Measurements on CdS (P63mc) find a bulk modulus of 62 GPa. GGA-PBE predicts that wurtzite CdS has a bulk modulus K of 54 GPa.
r2SCAN+D4 predicts that tetragonal BiOBr (P4/nmm, No. 129) (+1.5% strain applied along the [100] axis) has an elastic strain energy of 1.332 meV/atom and a uniaxial stress (+ tensile, − compressive) of 1.364 GPa.
Measurements on O1 Zn1 (hexagonal, P63mc) find a formation enthalpy of -83.36 kcal/mol (298 K). GGA-PBE gives O1 Zn1 (P6<sub>3</sub>mc, No. 186) an E<sub>form</sub> of -1.42 eV per atom.
MS2 predicts that VFeB (P-62m) (remark: doubtful) has a largest atomic spin magnetic moment of 0.517 μB.
GGA-PBE gives Ge1 Ni2 Pt2 Si3 (Pm, No. 6) a shortest center-to-vertex distance in the Si coordination polyhedron of 2.278 Å and a longest center-to-vertex distance in the Si coordination polyhedron of 2.723 Å.
Experiment gives Al1 Co1 (Pm-3m) a density of 6.04 g/cm³. GGA-PBE predicts that Al1 Co1 (R-3m, No. 166) (AFM stacking of FM (10-11) layers) has a crystal density of 5.833 g/cm3 and an average nearest-neighbor distance ⟨d<sub>NN</sub>⟩ of 2.487 Å.
r2SCAN+D3(BJ) predicts that In3 S1 Se1 Te1 (Cm, No. 8) has an electron effective mass m* of 0.16 m0.
PET-OMAD-S (machine-learned potential) gives orthorhombic PtSi (Pnma) (-1% biaxial strain in the (001) plane) (remark: without LO-TO splitting) a highest optical phonon frequency at Γ of 416 cm⁻¹.
GGA-PBEsol gives N4 Sn3 (I-43d, No. 220) (remark: doubtful) a m<sub>h</sub>* (harmonic average over directions) of 0.881 m0.
DFT-LDA gives B1 Ir3 Li3 Nb2 (R3m, No. 160) an electronic density of states near the Fermi level (within about 0.2 eV) of 0.533 states/eV per atom.
SevenNet-l3i5+D3(BJ) (machine-learned potential) gives Al1 Ga1 Ge2 Li2 (R3m, No. 160) a lowest zone-center optical phonon frequency (negative if imaginary) of 74.88 cm⁻¹.
r2SCAN meta-GGA predicts that S4 Se2 Ti2 V1 (P3m1, No. 156) has an electronic density of states near the Fermi level (within about 0.2 eV) of 0.268 states/eV per atom, a spin polarization near the Fermi level of 46.34 % and a largest atomic spin magnetic moment of 1.238 μB.
PBEsol+D3 predicts that Na2 O3 Si1 (Cmc2<sub>1</sub>, No. 36) ((010) biaxial strain, ε<sub>∥</sub> = +2.4%, ε<sub>⊥</sub> = 0) (remark: doubtful) has a m<sub>h</sub>* (harmonic average over directions) of 3.266 m0.
SevenNet-0 (machine-learned potential) predicts that Mn2 Nb1 (P6<sub>3</sub>/mmc, No. 194) has a cell volume per atom of 13.2 A^3/atom.
PBE+D3(BJ) gives Br4 Ca1 Cd1 (P2/m, No. 10) a theoretical smallest direct gap of 3.024 eV.
r2SCAN+SOC gives Hf2 I1 P1 Si2 (P4mm, No. 99) (remark: doubtful) an electronic density of states near the Fermi level (within about 0.2 eV) of 0.183 states/eV per atom.
PBE+D3(BJ) gives CaZnO2 (I41/amd) a cell volume per atom of 11.9 A^3/atom.
GGA-PBEsol gives SnSiGe2 (I-42d) (+1.5% biaxial strain in the (001) plane) (remark: doubtful: the gap is so narrow that the bands may be crossed or inverted) a theoretical smallest direct gap of 0.143 eV.
GGA-PBEsol predicts that AlB2-type NbB<sub>2</sub> (P6/mmm, No. 191) has an electronic density of states near the Fermi level (within about 0.2 eV) of 0.337 states/eV per atom and a Fermi velocity averaged over the Fermi surface of 8.279 10⁵ m/s.
SevenNet-l3i5 (machine-learned potential) gives Ag2 Nb1 O6 Ta1 (R-3, No. 148) a cell volume per atom of 12.6 A^3/atom.
PET-OMat-S+D3(BJ) (machine-learned potential) gives rutile SnO2 (P42/mnm) (+3.6% biaxial strain in the (001) plane, other dimensions held) an elastic strain energy of 32.58 meV/atom and an average in-plane stress (tensile positive) of 10.46 GPa.
r2SCAN meta-GGA gives LiIn3 (Pm-3m) (on the lattice of YIn3) (remark: doubtful) an electronic density of states near the Fermi level (within about 0.2 eV) of 0.470 states/eV per atom and a Fermi velocity averaged over the Fermi surface of 10.43 10⁵ m/s.
MACE-MPA-0 (machine-learned potential) predicts that Bi2 O2 Se1 (I4/mmm, No. 139) (at a pressure of 1.5 GPa) (remark: without LO-TO splitting) has a highest optical phonon frequency at Γ of 424 cm⁻¹.
PBE+U gives Fe3NiBi8O16 (C2) a unit-cell parameter a of 12.16 Å, a unit-cell parameter b of 12.16 Å, a c lattice constant of 6.322 Å and a conventional unit cell angle β of 95.00 degrees.
WC gives Sb2TiAlO6 (Pmm2) an electronic density of states near the Fermi level (within about 0.2 eV) of 0.196 states/eV per atom, a spin polarization near the Fermi level of 53.72 % and a largest atomic spin magnetic moment of 0.439 μB.
GFN1-xTB (tight binding) predicts that Ge3 Si1 (P3m1, No. 156) has a cell volume per atom of 23.7 A^3/atom.
In the lab, Cl4 Zr1 (P2/c) shows a volume of 27.82 Å³/atom (diffraction). PBE+D3(BJ) gives Cl4 Zr1 (P2/c, No. 13) a cell volume per atom of 27.6 A^3/atom.
In the lab, unstrained Ni3Fe (Cu3Au type (L1_2), Pm-3m) shows an ordered moment of 2.97 μB (for Fe, 298 K, neutron diffraction and magnetization). DFT-LDA predicts that L12 Ni3Fe (Pm-3m) (+3% biaxial strain in the (001) plane) has an electronic density of states near the Fermi level (within about 0.2 eV) of 0.843 states/eV per atom, a spin polarization near the Fermi level of -61.21 % and a largest atomic spin magnetic moment of 2.784 μB.
GGA-PBE predicts that Au2 Ti1 (I4/mmm, No. 139) (remark: without LO-TO splitting) has a highest optical phonon frequency at Γ of 208 cm⁻¹.
GGA-PBEsol predicts that As1 B1 In1 P1 (P3m1, No. 156) ((10-10) plane strained biaxially by +0.8%) has an electronic density of states near the Fermi level (within about 0.2 eV) of 0.092 states/eV per atom, an elastic strain energy of 1.371 meV/atom and an average in-plane stress (tensile positive) of 1.496 GPa.
r2SCAN meta-GGA gives Cd2 Mg3 S3 Se3 Zn1 (Cm, No. 8) (+3% strain applied along the [010] axis) a cell volume per atom of 24.8 A^3/atom.
rev-vdW-DF2 gives InB2N3 (P63/mmc) a cell volume per atom of 13.1 A^3/atom.